Calculated properties

Cr₃O (P3̄1c, No. 163), uniaxial strain ∥ [0001]: +2.4% by PBEsol => volume 10.0 Å³/atom
CdMnGeO4 (Imma), -1.2% biaxial strain in the (001) plane by PBEsol => volume 11.8 Å³/atom
NbTi₃Si₂Ge₂ (Pmmm, No. 47), pressurized to 2.5 GPa by PBEsol => volume 14.9 Å³/atom
PdTe₂ (P3̄m1, No. 164), +1.2% biaxial strain parallel to (0001) by r2SCAN => volume 25.3 Å³/atom; vs lab value: unstrained PdTe2 (P-3m1): volume = 23.90 Å³/atom (113 K, diffraction)